First-principles data

Compound  Symmetry  experimental value  Theory  Remark  Result
monoclinic SrNi$_{2}$O$_{4}$  P2$_{1}$/m  -  r2SCAN+U  -  modulus of rigidity 54.8 GPa; E 144 GPa; ν 0.31; crystal density 5.31 g/cm^3; bulk modulus 129 GPa; universal anisotropy 1.4
C11H14N4O2  P1  -  r2SCAN + SOC  -  energy separation of the spin-split valence bands 0.00 meV; conduction-band spin splitting 0.00 meV
Mg2TiRh4Ga  P4/mmm  -  r²SCAN  -  abs. cross section per particle volume (small sphere in water, 400–700 nm) 12 μm²/μm³; abs. cross section per particle volume (small sphere in water, 700–1350 nm) 5.4 μm²/μm³
orthorhombic Mg$_{8}$AuAl$_{2}$  Immm  -  r²SCAN  -  unscreened Drude plasma energy 5.26 eV; minimum unscreened ħω_p over polarizations 5.01 eV; lowest plasmon energy 11.66 eV; quasi-static Q$_{LSPR}$ (−ε$_{1}$/ε$_{2}$) at 633 nm 0.80; solar absorptivity of the opaque material 24 %; luminous transmittance T$_{lum}$ for a 10 nm thin film 13 %
monoclinic C$_{10}$H$_{12}$O$_{4}$S  P2$_{1}$  -  r2SCAN+rVV10  -  bulk modulus K 12 GPa
rhombohedral Y$_{3}$Rh$_{4}$Sn  R$\bar{3}$m  -  r²SCAN  -  abs. cross section per particle volume (small sphere in water, 400–700 nm) 18 μm²/μm³; abs. cross section per particle volume (small sphere in water, 700–1350 nm) 7.9 μm²/μm³
tetragonal Ca$_{3}$LaSn$_{12}$  P4/mmm  -  r²SCAN  -  average volume per atom 26.9 Å^3/atom
Ni3Sn-type MoRh$_{3}$  -  -  r²SCAN  -  Fermi-level DOS projected onto Mo 4d orbitals (per eV per Mo atom) 0.67; Fermi-level DOS projected onto Rh 4d orbitals (per eV per Rh atom) 0.84
trigonal SrPbCr$_{2}$O$_{8}$  P$\bar{3}$m1  -  r²SCAN  -  enthalpy of formation -2.08 eV atom⁻¹
tetragonal Pd$_{2}$PtAg$_{9}$  P4/mmm  -  r²SCAN  -  average Bader volume per Pd atom 17.3 Å^3; average Bader volume per Pt atom 19.5 Å^3; average Bader volume per Ag atom 16.1 Å^3
Ag3Au4Ga  I4/mmm  -  r²SCAN  -  perceptual lightness L* 88; a* 0.00; colour coordinate b* 15; CIELAB chroma C* 15
monoclinic Y$_{2}$Mn$_{2}$Ge$_{2}$C  C2/m  -  r²SCAN  -  Fermi-level DOS projected onto Y 4d orbitals (per eV per Y atom) 0.39; Fermi-level DOS projected onto Mn 3d orbitals (per eV per Mn atom) 0.63; Fermi-level DOS projected onto Ge 4s orbitals (per eV per Ge atom) 0.015; Fermi-level DOS projected onto Ge 4p orbitals (per eV per Ge atom) 0.26; Fermi-level DOS projected onto C 2p orbitals (per eV per C atom) 0.092
CsSb2S4  P-1  band gap 2.05 eV (experimental gap quoted from McCarthy and Kanatzidis)  HSE06  -  computed smallest direct gap 2.31 eV; computed electronic band gap E$_{g}$ with SOC included 1.91 eV; computed lowest direct energy gap with spin–orbit effects 2.29 eV
tetragonal ScTi$_{2}$W  P4/mmm  -  r²SCAN  -  Fermi-level DOS projected onto Sc 3d orbitals (per eV per Sc atom) 0.66; Fermi-level DOS projected onto Ti 3d orbitals (per eV per Ti atom) 0.81; Fermi-level DOS projected onto W 5d orbitals (per eV per W atom) 0.70
rhombohedral HgHfS$_{2}$  R3m  -  r2SCAN+rVV10  -  minimum hafnium–sulfur bond distance d$_{min}$ 2.54 Å; minimum mercury–sulfur bond distance d$_{min}$ 3.56 Å
tetragonal ZrTi$_{2}$Co$_{2}$  I4/mmm  -  r²SCAN  -  modulus of rigidity 48.1 GPa; E 131 GPa; ν 0.36; crystal density 6.47 g/cm^3; bulk modulus 155 GPa; universal anisotropy 0.38
tetragonal MnAgAu$_{2}$  P4/mmm  -  r²SCAN  metallic, and in good metals electrons carry most of the heat  K/G 5.23; longitudinal wave speed c$_{L}$ 3.33 km s⁻¹; transverse acoustic velocity 1.30 km s⁻¹; v$_{m}$ 1.48 km s⁻¹; θ$_{D}$ 171 K; glass limit of κ$_{lat}$ 0.50 W/(m·K)
hexagonal Nb$_{3}$B$_{2}$As  P6$_{3}$/mmc  -  r²SCAN  -  minimum niobium–boron bond distance d$_{min}$ 2.27 Å; minimum niobium–arsenic bond distance d$_{min}$ 2.65 Å
rhombohedral SrCaIrZn  R3m  -  r2SCAN+rVV10  -  modulus of rigidity 12.5 GPa; E 33.0 GPa; ν 0.32; crystal density 5.37 g/cm^3; bulk modulus 23.9 GPa; universal anisotropy 3.0
triclinic LiMnBr$_{4}$  P$\bar{1}$  -  HSE06  -  computed smallest direct gap 1.63 eV
monoclinic ScAg$_{3}$Au  Cm  -  r²SCAN  -  imaginary part of the interband dielectric function at 0.5 eV 16; imaginary part of the interband dielectric function at 0.75 eV 11; imaginary part of the interband dielectric function at 1 eV 16; imaginary part of the interband dielectric function at 1.25 eV 35; imaginary part of the interband dielectric function at 1.5 eV 42; imaginary part of the interband dielectric function at 2 eV 19
orthorhombic CaZn$_{2}$AlSi  Imm2  -  r²SCAN  -  average net Bader charge per Ca atom 1.38 e; average net Bader charge per Zn atom -0.54 e; average net Bader charge per Al atom 1.30 e; average net Bader charge per Si atom -1.60 e
SrCa2F7  C2/m  -  r2SCAN shifted to the HSE06 gap  -  computed absorption onset energy minus bandgap 0.00 eV; direct absorption edge (α = 10 μm⁻¹) 2.85 eV; direct absorption coefficient at 589 nm 0.00 per μm; theoretical maximum power conversion efficiency of a 0.5 μm thick solar cell from direct absorption 6.3 %
cubic VCrZn$_{4}$  F$\bar{4}$3m  -  r²SCAN  -  unscreened Drude plasma energy 2.56 eV; lowest plasmon energy 14.12 eV; solar absorptivity of the opaque material 49 %; luminous transmittance T$_{lum}$ for a 10 nm thin film 14 %; mean interband ε″ (800–2500 nm) 12